DFT results

SrPbTi₂O₆ (No. 123) (P4/mmm chemical order, 33% hetero-pairs) was studied in PBEsol (remark: doubtful: the cell's symmetry or starting geometry may have kept it from a lower structure), where its density equals 6.751 g/cm³ and its mean distance to the nearest neighbour equals 2.113 Å.
InS (indium(II) sulfide) (No. 62) was studied in r2SCAN, where its density equals 5.208 g/cm³, its mean distance to the nearest neighbour equals 2.574 Å, its lattice constant a equals 9.255 Å, its lattice constant b equals 3.807 Å, its lattice constant c equals 5.317 Å and its shortest distance from In to another atom equals 2.574 Å. In the lab, it shows a = 10.642, b = 3.94, c = 4.442 Å (diffraction, on the paper's own axes). In the lab, InS (orthorhombic, Pnnm) shows a density of 5.2 g/cm³ (298 K).
GeSiO4 (C2) (C2 order with 12% unlike pairs) was studied in PBE (remark: doubtful: the cells may differ in a second way, such as a distortion that only some of them made, so their differences needn't come from the stated change), where its density equals 2.793 g/cm³ and its mean distance to the nearest neighbour equals 1.686 Å.
Within PBEsol, CdPd₆Au (No. 123) is found to have a density of 12.86 g/cm³, a mean distance to the nearest neighbour of 2.781 Å, a lattice constant a of 3.939 Å, a lattice constant c of 7.889 Å and a mean distance from the Cd site to its 12 nearest neighbours of 2.792 Å.
Within r2SCAN, KCl (muriate of potash) is found to have a density of 1.991 g/cm³, a mean distance to the nearest neighbour of 3.144 Å, a lattice constant a of 6.289 Å and a mean distance from the Cl site to its 6 nearest neighbours of 3.144 Å. When KCl (Fm-3m) is measured, the density is 1.99 g/cm³ (sylvine, cubic) and a = 6.293 Å (sylvite, rock salt, 298 K, X-ray diffraction).
B₄N₃Sb (No. 44) was studied in PBE+D3(BJ), where its density equals 3.220 g/cm³, its mean distance to the nearest neighbour equals 1.493 Å, its lattice constant a equals 2.654 Å, its lattice constant b equals 12.91 Å, its lattice constant c equals 6.233 Å and its mean distance from the Sb site to its 3 nearest neighbours equals 2.289 Å.
WHfO₄ (No. 65) was studied in PBE, where its density equals 9.689 g/cm³, its mean distance to the nearest neighbour equals 2.045 Å, its lattice constant a equals 6.821 Å, its lattice constant b equals 6.996 Å, its lattice constant c equals 3.062 Å and its mean distance from the Hf site to its 6 nearest neighbours equals 2.080 Å.
Ta3IrO8 (P2/m) was studied in PBE, where its density equals 10.05 g/cm³, its mean distance to the nearest neighbour equals 2.001 Å, its lattice constant a equals 4.843 Å, its lattice constant b equals 3.045 Å, its lattice constant c equals 9.671 Å and its β of the conventional cell equals 90.46 °.
Within PBE, TlLuO2 (R-3m) is found to have a density of 10.24 g/cm³, a mean distance to the nearest neighbour of 2.437 Å, a lattice constant a of 3.437 Å, a lattice constant c of 19.56 Å and a mean distance from the Tl site to its 6 nearest neighbours of 2.927 Å.
Within PBEsol, AlP (aluminum monophosphide) (No. 205) is found to have a density of 2.581 g/cm³, a mean distance to the nearest neighbour of 2.330 Å, a lattice constant a of 6.681 Å and a mean distance from the P site to its 4 nearest neighbours of 2.390 Å. In experiments on AlP (cubic, F-43m), the density is 2.4 g/cm³ (300 K).
ZnTe (zinc telluride) was studied in PBE, where its density equals 5.426 g/cm³, its mean distance to the nearest neighbour equals 2.677 Å, its lattice constant a equals 6.182 Å and its mean distance from the Te site to its 4 nearest neighbours equals 2.677 Å. Experimentally, ZnTe (F-43m) has a density of 5.636 g/cm³ (300 K) and a = 6.101 Å (zincblende, 298 K).
Within PBEsol, Ba₂NbSnO₆ (No. 123) is found to have a density of 6.755 g/cm³, a mean distance to the nearest neighbour of 2.212 Å, a lattice constant a of 4.147 Å, a lattice constant c of 8.323 Å and a mean distance from the Nb site to its 6 nearest neighbours of 2.036 Å.
Within PBEsol, InGaO₃ (No. 155) is found to have a density of 6.907 g/cm³, a mean distance to the nearest neighbour of 2.029 Å, a lattice constant a of 5.280 Å, a lattice constant c of 13.90 Å and a mean distance from the Ga site to its 6 nearest neighbours of 2.025 Å.
Within PBEsol, Pt4Na7Sb (R3) is found to have a density of 5.752 g/cm³, a mean distance to the nearest neighbour of 2.725 Å, a lattice constant a of 9.431 Å, a lattice constant c of 11.95 Å and a mean distance from the Na site to its 4 nearest neighbours of 2.980 Å.
Tl2ZnSiS4 (C2/m) was studied in PBE, where its density equals 5.528 g/cm³, its mean distance to the nearest neighbour equals 2.505 Å, its lattice constant a equals 17.36 Å, its lattice constant b equals 3.543 Å, its lattice constant c equals 6.217 Å and its β of the conventional cell equals 97.98 °.
ordered Mg₁.₅Zn₁.₅As₂ (No. 111) was studied in r2SCAN, where its density equals 4.371 g/cm³, its mean distance to the nearest neighbour equals 2.576 Å, its lattice constant a equals 6.030 Å, its lattice constant c equals 5.942 Å and its mean distance from the Mg site to its 8 nearest neighbours equals 2.823 Å.
Within PBE, ordered MgS₀.₅Se₀.₅ (No. 166) is found to have a density of 3.434 g/cm³, a mean distance to the nearest neighbour of 2.665 Å, a lattice constant a of 3.793 Å, a lattice constant c of 18.59 Å and a mean distance from the Mg site to its 6 nearest neighbours of 2.683 Å.
Within r2SCAN, InAl2GaP3Sb (P1) is found to have a density of 3.964 g/cm³, a mean distance to the nearest neighbour of 2.418 Å, a lattice constant a of 7.049 Å, a lattice constant b of 8.112 Å, a lattice constant c of 8.124 Å and a mean distance from the P site to its 4 nearest neighbours of 2.449 Å.
TiGe2S2O4 (P1) was studied in r2SCAN, where its density equals 3.338 g/cm³, its mean distance to the nearest neighbour equals 1.856 Å, its lattice constant a equals 5.005 Å, its lattice constant b equals 5.840 Å, its lattice constant c equals 5.980 Å and its mean distance from the Ti site to its 2 nearest neighbours equals 1.783 Å.
Within PBEsol, BaSr2Sb2 (Cmc21) is found to have a density of 4.752 g/cm³, a mean distance to the nearest neighbour of 3.303 Å, a lattice constant a of 5.192 Å, a lattice constant b of 19.92 Å, a lattice constant c of 7.517 Å and a mean distance from the Sr site to its first shell of neighbours of 3.561 Å.
CaCd₂Sb₂ (No. 164) was studied in PBE, where its density equals 5.719 g/cm³, its mean distance to the nearest neighbour equals 2.983 Å, its lattice constant a equals 4.722 Å, its lattice constant c equals 7.644 Å and its mean distance from the Ca site to its 6 nearest neighbours equals 3.267 Å. Experiment gives it a = 4.649, c = 7.597 Å (diffraction).
Within r2SCAN, ordered Sn₁.₅Ge₀.₅C (No. 8) is found to have a density of 6.346 g/cm³, a mean distance to the nearest neighbour of 2.276 Å, a lattice constant a of 13.98 Å, a lattice constant b of 3.790 Å, a lattice constant c of 9.298 Å and a β of the conventional cell of 105.9 °.
Al₃B₃N₄Sb₂ (No. 38) was studied in PBE+D3(BJ), where its density equals 4.227 g/cm³, its mean distance to the nearest neighbour equals 1.680 Å, its lattice constant a equals 5.715 Å, its lattice constant b equals 3.038 Å, its lattice constant c equals 18.69 Å and its mean distance from the Sb site to its 2 nearest neighbours equals 2.280 Å.
In₂GaSb₂As (No. 8) was studied in PBE, where its density equals 5.361 g/cm³, its mean distance to the nearest neighbour equals 2.632 Å, its lattice constant a equals 14.84 Å, its lattice constant b equals 4.486 Å, its lattice constant c equals 6.351 Å and its β of the conventional cell equals 115.1 °.